Calculated properties

Compound  Space group  Case  Method  Remark  Result  measured
cubic perovskite lead(II) titanate  -  -  DFT (PBEsol)  -  lowest zone-center optical phonon frequency (negative if imaginary) -147.0 1/cm  -
Al3As2Sb  Imm2  -2% biaxial strain in the (001) plane  HSE06@PBE  -  calculated VBM–CBM gap 1.45 eV  -
A7 elemental antimony  -  biaxially strained by +0.75% in the (11-20) plane  DFT (PBE)  -  average in-plane stress (tensile positive) 0.460 GPa  -
GdRh2Pt2  Fddd  -  PBE+U  -  ΔH$_{f}$ -0.27 eV/atom  -
Ti3WCo8  R3m  -  DFT (PBEsol)  -  N(E) within ~0.4 eV of E$_{F}$ 1.468 states/eV per atom  -
6H-Ba$_{4}$Ta$_{2}$O$_{9}$  P6$_{3}$/m  biaxially strained by -2.4% in the (0001) plane  DFT (PBE)  -  calculated min. direct gap 4.136 eV  -
monoclinic InGaO3  C2/m  -  RPBE  doubtful: it includes the strain energy of another functional's geometry  ΔH$_{f}$ -1.55 eV/atom  -
wurtzite aluminium antimonide  -  -0.75% [0001] uniaxial strain  PET-OMat-S (machine-learned potential)  without LO-TO splitting  highest phonon wavenumber at q = 0 (without LO–TO splitting) 313 1/cm  unstrained AlSb (F-43m): highest zone-centre phonon 319 cm⁻¹ (infrared reststrahlen reflectivity)
TaW$_{2}$Mo$_{3}$  Pm  -  DFT (PBEsol)  -  cell volume per atom 15.8 Å³/atom  -
SnGeSeTe  -  sheet, -0.8% uniaxial strain along the shortest lattice vector  rev-vdW-DF2  -  lattice constant a 4.180 Å; unit-cell parameter b 4.608 Å; mean nearest-neighbour distance 2.728 Å; geometric thickness (center to center of the outermost atoms) 8.716 Å; shortest Sn–X distance (X in the first shell) 2.740 Å; maximum first-shell bond length around tin 3.265 Å  -
Pb3Sn2ZnS6  P4mm  at 1.5 GPa  r2SCAN meta-GGA  -  ΔV/V$_{0}$ -3.099 %  -
W$_{3}$Nb$_{2}$  C2/m  -  PET-MAD-S 1.6 (machine-learned potential)  -  G$_{Hill}$ 81.73 GPa; polycrystalline Young's modulus (Hill) 213.4 GPa  -